DFT results

PBEsol on HSE06 bands + spin-orbit coupling gives Al2PBi [I-42d] a hole mobility at 300 K (along c) of 473.3 cm²/(V s) and a hole mobility at 300 K (along the stress) of 473.3 cm²/(V s).

DFT-r2SCAN gives B1 AgCl (-0.8% [111] uniaxial strain) an energy relative to the unstrained cell of 0.069 meV/atom and a uniaxial stress, positive in tension of -0.128 GPa.

HSEsol predicts that RhNb3 [Fm-3m] has a computed band gap of 0.00 eV. As measured, RhNb3 (Pm-3n) has a band gap of 0 eV (a metal, no gap).

DFT-PBEsol gives Ta2Si3C5 [P3m1] a volume of 11.8 Å³ per atom.